compound	symmetry	lab value	theory	remark	formation enthalpy [eV atom⁻¹]
HfTiPd₆Zn₄	I4/mmm, #139	-	DFT-r2SCAN	-	-0.6
HfPd	P4/nmm	HfPd (Cmcm): formation enthalpy -134.8 kJ/mol (high-temperature mixing calorimetry at 1400 K)	DFT (LDA)	doubtful: it includes the strain energy of another functional's geometry	-0.6
Pt₃Hg₂	P3̄m1, #164	-	DFT-HSE06	-	0.0
W₂Co₃Cu	R3̄m, #166	-	DFT-PBEsol	-	0.1
MgHg₂Se₃	P6₃mc, #186	-	OFR2	-	-0.6
Ga₃BSb₄	R3m, #160	-	DFT-r2SCAN	-	0.0
TaNi₃Al₂	P4/mmm, #123	-	optPBE-vdW	-	-0.5
CuSn2	Fm-3m	-	MS-B86bl	-	0.0
CrCo₅	P6̄2m, #189	-	DFT-PBEsol	doubtful	0.0
AgAuS₂	C2/m, #12	-	DFT-r2SCAN	doubtful: it includes the strain energy of another functional's geometry	-0.1
CaGeS₂	Pm, #6	-	DFT-PBEsol	-	-1.3
Li₂BeSnSe₄	I4̄, #82	-	DFT-r2SCAN	-	-1.0
Sn₄ZnTe₅	I4, #79	-	PET-OMat-S (machine-learned potential)	-	-0.3
AgCu₂	P6₃/mmc, #194	-	PBEsol+D3(BJ)	-	0.1
La₂OSe₂	Ibam, #72	-	DFT-PBEsol	-	-2.6
PtAl₅	C2/m, #12	-	DFT-HSE06	doubtful: it includes the strain energy of another functional's geometry	-0.4
HfTi₂GeO₈	Imm2, #44	-	DFT-PBEsol	-	-2.9
SrAg₄P₂	R3̄m, #166	-	DFT (LDA)	-	-0.3
Mg₄IrCuSn₂	P6̄m2, #187	-	DFT-r2SCAN	-	-0.3
Al₃N₂As	P3m1, #156	-	DFT (LDA)	-	-0.9
SrMgZn₂H₇F	Amm2, #38	-	DFT-HSE06	-	-0.4
SrSn4Se5	Immm	-	DFT (LDA)	doubtful: it includes the strain energy of another functional's geometry	-0.7
Na₃LiCl₃Br	P4/mmm, #123	-	BEEF-vdW	-	-1.9
BeCu₄S₄Te	R3m, #160	-	r2SCAN+D4	-	-0.4